formula, space group, system, method, result, observed
In4NPSb2, "R3m, rhombohedral", at p = 1 GPa, r2SCAN, lattice parameter a 4.206 Å; c 42.27 Å; ρ 5.752 g cm⁻³; average nearest-neighbor distance ⟨dNN⟩ 2.497 Å; average distance from the In site to the atoms in its nearest-neighbour shell 2.602 Å, -
ordered NiGe0.5Si0.5, "Pmm2, orthorhombic", -, PBEsol, lattice parameter a 3.161 Å; b lattice parameter 3.212 Å; c 4.754 Å; ρ 7.501 g cm⁻³; average nearest-neighbor distance ⟨dNN⟩ 2.343 Å; shortest bond length from Ni to its first coordination sphere 2.312 Å, -
InAlAsSb, R3m, -1% uniaxial strain along [0001], PBE, lattice parameter a 4.405 Å; c 21.19 Å; ρ 4.735 g cm⁻³; average nearest-neighbor distance ⟨dNN⟩ 2.579 Å; shortest bond length from Sb to its first coordination sphere 2.690 Å; maximum first-shell Sb–neighbour separation r_max 2.850 Å, -
Ga3Al3Sb3Bi2As, "Cm, monoclinic", at p = 1.5 GPa, PBE, lattice parameter a 7.519 Å; b lattice parameter 13.03 Å; c 7.517 Å; ρ 5.488 g cm⁻³; average nearest-neighbor distance ⟨dNN⟩ 2.597 Å; shortest bond length from Al to its first coordination sphere 2.480 Å, -
RuIr2NbO8, "Cmm2, orthorhombic", +0.8% [001] uniaxial strain, PBE, lattice parameter a 6.487 Å; b lattice parameter 6.602 Å; c 6.276 Å; ρ 8.729 g cm⁻³; average nearest-neighbor distance ⟨dNN⟩ 1.994 Å; shortest bond length from Ru to its first coordination sphere 1.983 Å, -
Bi2Sb2S3Te3, "R3m, rhombohedral", +2% biaxial strain parallel to (001), PBE+D3(BJ), lattice parameter a 4.218 Å; c 55.81 Å; ρ 6.606 g cm⁻³; average nearest-neighbor distance ⟨dNN⟩ 2.930 Å; shortest bond length from Bi to its first coordination sphere 2.785 Å; maximum first-shell Bi–neighbour separation r_max 3.043 Å, -
Re2N3F3, "C2, monoclinic", -, PBEsol, lattice parameter a 8.514 Å; b lattice parameter 5.170 Å; c 4.604 Å; ρ 7.752 g cm⁻³; average nearest-neighbor distance ⟨dNN⟩ 1.857 Å; lattice parameter β (conventional cell) 94.68 degrees, -
CdHg3Zn2O6, "P3m1, trigonal", at p = 6 GPa, r2SCAN, lattice parameter a 3.320 Å; c 18.14 Å; ρ 9.022 g cm⁻³; average nearest-neighbor distance ⟨dNN⟩ 2.036 Å; shortest bond length from Hg to its first coordination sphere 2.131 Å; maximum first-shell Hg–neighbour separation r_max 2.253 Å, -
Ba6GeN2Te, "P-6m2, hexagonal", -1% biaxial strain parallel to (0001), PBE, lattice parameter a 7.547 Å; c 6.746 Å; ρ 5.251 g cm⁻³; average nearest-neighbor distance ⟨dNN⟩ 2.911 Å; shortest bond length from N to its first coordination sphere 2.689 Å; maximum first-shell N–neighbour separation r_max 2.704 Å, -
gray As, R-3m, +1.2% uniaxial strain along [1-100], PBE+D3(BJ), lattice parameter a 3.821 Å; c 10.04 Å; ρ 5.927 g cm⁻³; average nearest-neighbor distance ⟨dNN⟩ 2.537 Å; shortest bond length from As to its first coordination sphere 2.537 Å; maximum first-shell As–neighbour separation r_max 2.557 Å, "unstrained As (A7, R-3m): a = 3.763, c = 10.555 Å (293 K); unstrained As (trigonal, R-3m): density 5.7 g/cm³ (298 K)"
Cd3ZnS2Se2, "Cmm2, orthorhombic", -, PBEsol, lattice parameter a 8.232 Å; b lattice parameter 8.292 Å; c 5.843 Å; ρ 5.202 g cm⁻³; average nearest-neighbor distance ⟨dNN⟩ 2.445 Å, -
Ru3Cu2NiAl6, "Cmmm, orthorhombic", -3.6% [010] uniaxial strain, r2SCAN, lattice parameter a 4.302 Å; b lattice parameter 12.37 Å; c 5.731 Å; ρ 7.087 g cm⁻³; average nearest-neighbor distance ⟨dNN⟩ 2.494 Å; shortest bond length from Ru to its first coordination sphere 2.474 Å, -
Nb4CoSi, "P4/mcc, tetragonal", -, PBE, lattice parameter a 6.218 Å; c 5.023 Å, -
InAlO3, P63/mmc, at 9 GPa, PBE, lattice parameter a 3.237 Å; c 11.86 Å; ρ 5.859 g cm⁻³; average nearest-neighbor distance ⟨dNN⟩ 1.928 Å; shortest bond length from In to its first coordination sphere 2.166 Å; maximum first-shell In–neighbour separation r_max 2.166 Å, -
cubic BAs, "F-43m, cubic", -, PBEsol, lattice parameter a 4.778 Å; ρ 5.222 g cm⁻³; average nearest-neighbor distance ⟨dNN⟩ 2.069 Å; shortest bond length from As to its first coordination sphere 2.069 Å; maximum first-shell As–neighbour separation r_max 2.069 Å, "a = 4.777 Å (cubic, 298 K), density 5.22 g/cm³"
CuTaS3, "Pnma, orthorhombic", -1.2% biaxial strain parallel to (001), PBEsol, lattice parameter a 9.268 Å; b lattice parameter 3.427 Å; c 11.81 Å; ρ 6.033 g cm⁻³; average nearest-neighbor distance ⟨dNN⟩ 2.260 Å; shortest bond length from S to its first coordination sphere 2.242 Å, "CuTaS3 (Pnma): a = 9.49, b = 3.53, c = 11.82 Å (diffraction, on the paper's own axes)"